Computed values

## Ag₃Al in Pm3̄m
optB88-vdW results
average volume per atom: 17.2 Å³ per atom

## LiGaTe₂ in P4̄m2
LDA results
calculated Eg: 0.54 eV
lab value: LiGaTe2 (chalcopyrite, I-42d): band gap 2.31 eV

## VFe4Pd in F-43m
r2SCAN+rVV10 results
remark: doubtful
enthalpy of formation: -0.04 eV atom⁻¹

## wurtzite GaN in P63mc, +1% biaxial strain in the (10-10) plane
GFN1-xTB (tight binding) results
average volume per atom: 13.1 Å³ per atom
lab value: unstrained GaN (P63mc): volume 11.52 Å³/atom (diffraction)

## Ta₂VNi in P4/mmm
r2SCAN+rVV10 results
mean density of states in a window of roughly ±0.2 eV centred on EF: 1.006 states/eV per atom
average Fermi velocity: 3.332 10⁵ m/s

## K₃HCl₂ in P3̄m1
r²SCAN results
cell parameter a: 4.319 angstrom
unit-cell parameter c: 10.63 angstrom
D_calc: 1.830 g cm⁻³
average nearest-neighbour interatomic distance: 3.032 angstrom
shortest center-to-vertex distance in the Cl coordination polyhedron: 3.117 angstrom
largest Cl–ligand distance in the first coordination shell: 3.118 angstrom

## CsNaSn₂Sb₂ in P3̄m1
LAK results
calculated Eg: 0.00 eV

## MgZnSeTe in Cc
HSE06 results
calculated lowest direct band-gap energy E_dir: 2.723 eV

## Ta₂NbPt in P4/mmm
PET-OMat-S (machine-learned potential) results
average volume per atom: 17.4 Å³ per atom

## Si₂GeC in P4̄m2
TM results
mean density of states in a window of roughly ±0.4 eV centred on EF: 0.191 states/eV per atom

## Al₂Se₃ in Cc, biaxially strained by -1% in the (001) plane
PET-MAD-S 1.6 (machine-learned potential) results
strain energy per atom: 1.234 meV per atom
avg. in-plane stress (+ = tension): -0.783 GPa

## Mg₂LaGdSc₄Pt₄ in C2/m
HSE12s results
magnetic moment: 0.62 Bohr magnetons per atom

## Ge2Sn3 in R3m, +4.5% biaxial strain in the (0001) plane, other dimensions held
LC-ωPBE results
calculated lowest direct band-gap energy E_dir: 2.971 eV
strain energy per atom: 62.25 meV per atom
avg. in-plane stress (+ = tension): 7.146 GPa

## delta′-Ti₂N in I4₁/amd, biaxially strained by +1% in the (001) plane
r²SCAN results
lattice strain perpendicular to the (001) planes: -0.596 %

## NbMo₂C₂ in R3̄m
HISS results
average volume per atom: 11.6 Å³ per atom

## tetragonal BaTiO₃
HSE06 results
calculated Eg: 3.27 eV
lab value: band gap 3.2 eV (tetragonal, approximate)